crystal; symmetry; theory; result; lab value
Pb3HgS4; P4/mmm; HISS; "Voigt–Reuss–Hill shear modulus 29.62 GPa; isotropic Young's modulus in the Voigt–Reuss–Hill (VRH) scheme 75.82 GPa; stiffness matrix element C11 91.33 GPa; stiffness matrix element C12 47.89 GPa; stiffness matrix element C13 26.23 GPa; stiffness matrix element C33 135.2 GPa"; -
Ru3Zr2Si; P-3m1; DFT-PBEsol; "Voigt–Reuss–Hill shear modulus 96.41 GPa; isotropic Young's modulus in the Voigt–Reuss–Hill (VRH) scheme 252.6 GPa; highest Γ-point phonon frequency of the simulation cell 250.5 cm⁻¹; ΔH_mix relative to RuSi (Pm-3m) and RuZr (Pm-3m) -19.72 meV atom⁻¹; Hill-averaged Poisson ratio 0.310; polycrystalline P-wave velocity 6.153 km s⁻¹"; -
YTaB4; P6/mmm; PET-OMat-S (machine-learned potential); "Voigt–Reuss–Hill shear modulus 211.1 GPa; isotropic Young's modulus in the Voigt–Reuss–Hill (VRH) scheme 477.9 GPa; stiffness matrix element C11 516.7 GPa; stiffness matrix element C12 45.36 GPa; stiffness matrix element C13 114.5 GPa; stiffness matrix element C33 372.5 GPa"; -
Zr4Bi3AsSe4; Cm; PET-OMAD-S (machine-learned potential); "Voigt–Reuss–Hill shear modulus 31.08 GPa; isotropic Young's modulus in the Voigt–Reuss–Hill (VRH) scheme 81.71 GPa; highest Γ-point phonon frequency of the simulation cell 224.1 cm⁻¹; ΔH_mix relative to ZrAsSe (Immm) and ZrBiSe (Immm) 5.945 meV atom⁻¹; Hill-averaged Poisson ratio 0.314; polycrystalline P-wave velocity 3.717 km s⁻¹"; -
ordered RbAl0.5Ga0.5Si0.5Ge0.5; Cm; DFT-PBEsol; "Voigt–Reuss–Hill shear modulus 22.96 GPa; isotropic Young's modulus in the Voigt–Reuss–Hill (VRH) scheme 55.72 GPa; highest Γ-point phonon frequency of the simulation cell 426.1 cm⁻¹; ΔH_mix relative to Rb2Ga2SiGe (P-6m2) and Rb2Al2SiGe (P-6m2) 2.140 meV atom⁻¹; Hill-averaged Poisson ratio 0.213; polycrystalline P-wave velocity 4.268 km s⁻¹"; -
ordered In0.2Ga0.8P; R3m; PET-OMat-S (machine-learned potential); "Voigt–Reuss–Hill shear modulus 43.56 GPa; isotropic Young's modulus in the Voigt–Reuss–Hill (VRH) scheme 108.6 GPa; stiffness matrix element C11 134.4 GPa; stiffness matrix element C12 41.96 GPa; stiffness matrix element C13 34.50 GPa; stiffness matrix element C33 151.7 GPa"; -
SrAg2Sn3; P6/mmm; MACE-MPA-0 (machine-learned potential); "Voigt–Reuss–Hill shear modulus 10.56 GPa; isotropic Young's modulus in the Voigt–Reuss–Hill (VRH) scheme 29.23 GPa; stiffness matrix element C11 58.60 GPa; stiffness matrix element C12 32.27 GPa; stiffness matrix element C13 30.27 GPa; stiffness matrix element C33 74.05 GPa"; -
Ti3Al2; R-3m; EAM (force field); "Voigt–Reuss–Hill shear modulus 19.01 GPa; isotropic Young's modulus in the Voigt–Reuss–Hill (VRH) scheme 53.06 GPa; stiffness matrix element C11 137.6 GPa; stiffness matrix element C12 66.34 GPa; stiffness matrix element C13 49.00 GPa; stiffness matrix element C33 159.1 GPa"; -
Hf4RhPd; P4/mmm; PET-MAD-S 1.6 (machine-learned potential); "Voigt–Reuss–Hill shear modulus 44.21 GPa; isotropic Young's modulus in the Voigt–Reuss–Hill (VRH) scheme 118.7 GPa; stiffness matrix element C11 174.5 GPa; stiffness matrix element C12 106.8 GPa; stiffness matrix element C13 110.4 GPa; stiffness matrix element C33 136.3 GPa"; -
SbOCl2Br; C2/m; PET-OMAD-S+D3(BJ) (machine-learned potential); "Voigt–Reuss–Hill shear modulus 16.07 GPa; isotropic Young's modulus in the Voigt–Reuss–Hill (VRH) scheme 39.40 GPa; Hill-averaged Poisson ratio 0.226"; -
InGa2TeSe2; P3m1; rVV10; "Voigt–Reuss–Hill shear modulus 15.50 GPa; isotropic Young's modulus in the Voigt–Reuss–Hill (VRH) scheme 39.40 GPa; stiffness matrix element C11 68.92 GPa; stiffness matrix element C12 20.33 GPa; stiffness matrix element C13 14.15 GPa; stiffness matrix element C33 36.98 GPa"; -
MgTiF6; Fm-3m; DFT-PBEsol; "Voigt–Reuss–Hill shear modulus 41.07 GPa; isotropic Young's modulus in the Voigt–Reuss–Hill (VRH) scheme 105.4 GPa; stiffness matrix element C11 198.0 GPa; stiffness matrix element C12 22.14 GPa; stiffness matrix element C44 23.29 GPa"; -
KNaTeBr6; P312; DFT (LDA); "Voigt–Reuss–Hill shear modulus 2.60 GPa; isotropic Young's modulus in the Voigt–Reuss–Hill (VRH) scheme 7.43 GPa; stiffness matrix element C11 24.15 GPa; stiffness matrix element C12 18.92 GPa; stiffness matrix element C13 13.78 GPa"; -
ZrCu2Zn; Fm-3m; PET-OMAD-S (machine-learned potential); "Voigt–Reuss–Hill shear modulus 33.92 GPa; isotropic Young's modulus in the Voigt–Reuss–Hill (VRH) scheme 93.47 GPa; stiffness matrix element C11 154.1 GPa; stiffness matrix element C12 114.0 GPa; stiffness matrix element C44 48.18 GPa; Hill-averaged Poisson ratio 0.378"; -
ordered Ru3ZnSi0.5Ge1.5; I4mm; MACE-MPA-0 (machine-learned potential); "Voigt–Reuss–Hill shear modulus 86.28 GPa; isotropic Young's modulus in the Voigt–Reuss–Hill (VRH) scheme 226.7 GPa; highest Γ-point phonon frequency of the simulation cell 271.5 cm⁻¹; Hill-averaged Poisson ratio 0.314; polycrystalline P-wave velocity 5.641 km s⁻¹; aggregate shear-wave velocity V_S 2.939 km s⁻¹"; -
tellurium; P3121; DFT-r2SCAN; "Voigt–Reuss–Hill shear modulus 11.31 GPa; isotropic Young's modulus in the Voigt–Reuss–Hill (VRH) scheme 27.54 GPa; stiffness matrix element C11 20.58 GPa; stiffness matrix element C12 5.34 GPa; stiffness matrix element C13 16.89 GPa"; shear modulus 16.7 GPa (A8), Young's modulus 40 GPa (hexagonal), C11 33 GPa (single crystal), C12 8 GPa, C13 25 GPa (trigonal, adiabatic)
WIr2Cu; I4/mmm; PET-OMat-S (machine-learned potential); "Voigt–Reuss–Hill shear modulus 120.7 GPa; isotropic Young's modulus in the Voigt–Reuss–Hill (VRH) scheme 316.8 GPa; stiffness matrix element C11 374.9 GPa; stiffness matrix element C12 215.8 GPa; stiffness matrix element C13 237.9 GPa; stiffness matrix element C33 408.9 GPa"; -
ZnO; F-43m; DFT-PBEsol; "Voigt–Reuss–Hill shear modulus 38.85 GPa; isotropic Young's modulus in the Voigt–Reuss–Hill (VRH) scheme 107.0 GPa; stiffness matrix element C11 169.8 GPa; stiffness matrix element C12 132.9 GPa; stiffness matrix element C44 63.65 GPa; Hill-averaged Poisson ratio 0.377"; "ZnO (P63mc): Young's modulus 122 GPa (single crystal); ZnO (wurtzite, P63mc): Poisson's ratio 0.35 (single crystal, average computed from measured stiffnesses); ZnO (zincite, P63mc): shear modulus 46.8 GPa (298 K, isotropic average)"
ordered Hg0.4Zn0.6S0.4Te0.6; R3m; DFT-PBEsol; "Voigt–Reuss–Hill shear modulus 19.19 GPa; isotropic Young's modulus in the Voigt–Reuss–Hill (VRH) scheme 51.28 GPa; stiffness matrix element C11 79.68 GPa; stiffness matrix element C12 38.14 GPa; stiffness matrix element C13 34.69 GPa; stiffness matrix element C33 96.38 GPa"; -
Cs2SrOsO6; Fm-3m; SevenNet-l3i5+D3(BJ) (machine-learned potential); "Voigt–Reuss–Hill shear modulus 31.63 GPa; isotropic Young's modulus in the Voigt–Reuss–Hill (VRH) scheme 82.54 GPa; stiffness matrix element C11 120.5 GPa; stiffness matrix element C12 45.30 GPa; stiffness matrix element C44 28.17 GPa; Hill-averaged Poisson ratio 0.304"; -
ordered CaAl1.5In0.5O4; Pm; DFT-HSE06; "Voigt–Reuss–Hill shear modulus 76.16 GPa; isotropic Young's modulus in the Voigt–Reuss–Hill (VRH) scheme 195.5 GPa; highest Γ-point phonon frequency of the simulation cell 751.7 cm⁻¹; ΔH_mix relative to CaAl2O4 (P21/m) and CaIn2O4 (P21/m) 50.5 meV atom⁻¹; Hill-averaged Poisson ratio 0.284; polycrystalline P-wave velocity 7.687 km s⁻¹"; -
Nb6InBi; Pm-3; PET-OMAD-S (machine-learned potential); "Voigt–Reuss–Hill shear modulus 47.23 GPa; isotropic Young's modulus in the Voigt–Reuss–Hill (VRH) scheme 128.4 GPa; highest Γ-point phonon frequency of the simulation cell 199.4 cm⁻¹; ΔH_mix relative to Nb3In (Pm-3n) and Nb3Bi (Pm-3n) -9.552 meV atom⁻¹; Hill-averaged Poisson ratio 0.360; polycrystalline P-wave velocity 4.671 km s⁻¹"; -
Mg2In; Pmmn; MACE-MPA-0 (machine-learned potential); "Voigt–Reuss–Hill shear modulus 14.58 GPa; isotropic Young's modulus in the Voigt–Reuss–Hill (VRH) scheme 38.64 GPa; Hill-averaged Poisson ratio 0.325; polycrystalline P-wave velocity 3.804 km s⁻¹; aggregate shear-wave velocity V_S 1.936 km s⁻¹; θ_D from elastic constants 226.3 K"; -
LuNiSiN; P4/nmm; SevenNet-l3i5 (machine-learned potential); "Voigt–Reuss–Hill shear modulus 34.79 GPa; isotropic Young's modulus in the Voigt–Reuss–Hill (VRH) scheme 97.19 GPa; stiffness matrix element C11 170.9 GPa; stiffness matrix element C12 132.8 GPa; stiffness matrix element C13 137.4 GPa; stiffness matrix element C33 306.2 GPa"; -
hafnium(IV) oxide; C2/m; DFT-PBEsol; "Voigt–Reuss–Hill shear modulus 54.26 GPa; isotropic Young's modulus in the Voigt–Reuss–Hill (VRH) scheme 148.3 GPa; aggregate shear-wave velocity V_S 2.577 km s⁻¹; θ_D from elastic constants 356.5 K"; HfO2 (P21/c): shear modulus 109.2 GPa (powder, sonic resonance at room temperature), Young's modulus 283.6 GPa (powder, sonic resonance at room temperature), Debye temperature 484 K (polycrystal, from elastic constants, from sonic-resonance elastic moduli)
ordered InAl0.5Ga0.5BAs3; P1; PET-OMat-S (machine-learned potential); "Voigt–Reuss–Hill shear modulus 41.39 GPa; isotropic Young's modulus in the Voigt–Reuss–Hill (VRH) scheme 103.7 GPa; Hill-averaged Poisson ratio 0.253; H_V (empirical estimate) 6.249 GPa; polycrystalline P-wave velocity 4.955 km s⁻¹; aggregate shear-wave velocity V_S 2.849 km s⁻¹"; -
NaMg2AlS4; I-42m; DFT-PBEsol; "Voigt–Reuss–Hill shear modulus 13.84 GPa; isotropic Young's modulus in the Voigt–Reuss–Hill (VRH) scheme 37.69 GPa; stiffness matrix element C11 83.26 GPa; stiffness matrix element C12 42.13 GPa; stiffness matrix element C13 45.40 GPa"; -
Na2BaSnBr6; R3; DFT-PBEsol; "Voigt–Reuss–Hill shear modulus 5.35 GPa; isotropic Young's modulus in the Voigt–Reuss–Hill (VRH) scheme 14.54 GPa; stiffness matrix element C11 24.83 GPa; stiffness matrix element C12 15.69 GPa; stiffness matrix element C13 13.59 GPa"; -
ordered Mg0.5Zn0.5ZrRh; Imma; MACE-MPA-0 (machine-learned potential); "Voigt–Reuss–Hill shear modulus 47.99 GPa; isotropic Young's modulus in the Voigt–Reuss–Hill (VRH) scheme 124.6 GPa; highest Γ-point phonon frequency of the simulation cell 294.1 cm⁻¹; ΔH_mix relative to MgZrRh (P4/nmm) and ZnZrRh (P4/nmm) -6.263 meV atom⁻¹; Hill-averaged Poisson ratio 0.299; polycrystalline P-wave velocity 4.682 km s⁻¹"; -
RbCsPtF6; P312; SevenNet-0 (machine-learned potential); "Voigt–Reuss–Hill shear modulus 5.34 GPa; isotropic Young's modulus in the Voigt–Reuss–Hill (VRH) scheme 14.40 GPa; stiffness matrix element C11 30.41 GPa; stiffness matrix element C12 20.10 GPa; stiffness matrix element C13 9.70 GPa; stiffness matrix element C33 16.12 GPa"; -
Li2YGaTe4; I-4; PET-OMat-S (machine-learned potential); "Voigt–Reuss–Hill shear modulus 7.23 GPa; isotropic Young's modulus in the Voigt–Reuss–Hill (VRH) scheme 19.67 GPa; stiffness matrix element C11 29.17 GPa; stiffness matrix element C12 18.81 GPa; stiffness matrix element C13 20.64 GPa; stiffness matrix element C33 31.87 GPa"; -
K2AgOBr; P4/mmm; MACE-MPA-0 (machine-learned potential); "Voigt–Reuss–Hill shear modulus 14.44 GPa; isotropic Young's modulus in the Voigt–Reuss–Hill (VRH) scheme 36.17 GPa; stiffness matrix element C11 32.51 GPa; stiffness matrix element C12 11.09 GPa; stiffness matrix element C13 13.21 GPa; stiffness matrix element C33 108.6 GPa"; -